| formula | space group | case | theory | result | observed |
|---|---|---|---|---|---|
| antiperovskite MgCo3C | Pm-3m | - | r²SCAN | lattice constant a 3.759 Å | a = 3.802 Å (powder X-ray diffraction) |
| delta-AuSn | #194 | gallium replacing gold, 6.25% Ga | r²SCAN | lattice constant a 4.383 Å; lattice constant c 5.555 Å; mean distance from the doped site to its 8 nearest neighbours 2.857 Å; change in volume per atom 0.452 % | - |
| ZrS₃ | #11 | zinc replacing zirconium, 1 in 8 | r2SCAN+rVV10 | lattice constant a 5.165 Å; lattice constant b 3.631 Å; lattice constant c 9.301 Å; mean distance from the doped site to its 8 nearest neighbours 2.854 Å; change in volume per atom 3.280 % | - |
| PdTe₂ | #164 | iridium replacing palladium, 11.1% Ir | r²SCAN | lattice constant a 4.064 Å; lattice constant c 5.246 Å; mean distance from the doped site to its 6 nearest neighbours 2.661 Å; change in volume per atom -0.286 % | - |
| B19′ NiTi | - | - | PBEsol | lattice constant a 2.887 Å; lattice constant b 3.978 Å; lattice constant c 4.717 Å; density 6.682 g/cm³; mean distance to the nearest neighbour 2.494 Å; mean distance from Ni to its 11 nearest neighbours 2.595 Å | a = 2.885, b = 4.12, c = 4.622 Å (powder, X-ray diffraction, on the paper's own axes), density 6.45 g/cm³ (martensite, typical value for wire) |
| SrMg2SbBi | Cm | - | r²SCAN | lattice constant a 8.257 Å; lattice constant b 4.768 Å; lattice constant c 7.929 Å; density 4.968 g/cm³; mean distance to the nearest neighbour 3.003 Å; mean distance from Mg to its 4 nearest neighbours 2.913 Å | - |
| Mg₂Pt₃Si | #166 | - | r²SCAN | lattice constant a 5.434 Å; lattice constant c 11.28 Å | - |
| Ca₂RuIrSn₄ | #6 | - | r²SCAN | lattice constant a 4.318 Å; lattice constant b 7.582 Å; lattice constant c 5.860 Å; density 7.898 g/cm³; mean distance to the nearest neighbour 2.805 Å; mean distance from Ir to its 9 nearest neighbours 2.886 Å | - |
| GaB5P6 | P1 | Ge substituting for B (site 3 of 5), 1 in 10 | r²SCAN | lattice constant a 3.328 Å; lattice constant b 5.489 Å; lattice constant c 9.060 Å; mean distance from the doped site to its 4 nearest neighbours 2.273 Å; change in volume per atom 4.661 % | - |
| V₅S₈ | #12 | manganese replacing vanadium (site 3 of 3), 1 in 10 | r²SCAN | lattice constant a 11.23 Å; lattice constant b 6.922 Å; lattice constant c 8.020 Å; mean distance from the doped site to its 6 nearest neighbours 2.379 Å; change in volume per atom 3.979 % | - |
| Ag₂GeO₃ | #36 | - | r²SCAN | lattice constant a 9.830 Å; lattice constant b 6.787 Å; lattice constant c 5.142 Å; density 6.513 g/cm³; mean distance to the nearest neighbour 1.926 Å; shortest distance between two atoms 1.736 Å | - |
| SnTaO₃ | #5 | indium replacing tin (site 2 of 2), 1 in 6 | r²SCAN | lattice constant a 5.305 Å; lattice constant b 9.215 Å; lattice constant c 7.063 Å; mean distance from the doped site to its 2 nearest neighbours 2.338 Å; change in volume per atom 0.218 % | - |
| SnAt₂ | - | silver replacing tin in a sheet, 1 in 12 | r²SCAN | lattice constant a 4.541 Å; height between the outermost atoms 3.917 Å; mean distance from the doped site to its 6 nearest neighbours 3.165 Å; change in area per atom -2.445 % | - |
| stannite Cu₂CdSiTe₄ | - | palladium replacing copper, 1 in 8 | r²SCAN | lattice constant a 6.137 Å; lattice constant c 11.96 Å; mean distance from the doped site to its 4 nearest neighbours 2.627 Å; change in volume per atom 0.458 % | - |
| gamma-TiAl | #123 | yttrium replacing titanium, 1 in 16 | r²SCAN | lattice constant a 2.842 Å; lattice constant c 4.079 Å; mean distance from the doped site to its 12 nearest neighbours 2.947 Å; change in volume per atom 2.594 % | - |
| Mg₂TaPd₉ | #123 | zinc replacing magnesium, 1 in 8 | r²SCAN | lattice constant a 3.924 Å; lattice constant c 11.82 Å; mean distance from the doped site to its 12 nearest neighbours 2.771 Å; change in volume per atom -0.339 % | - |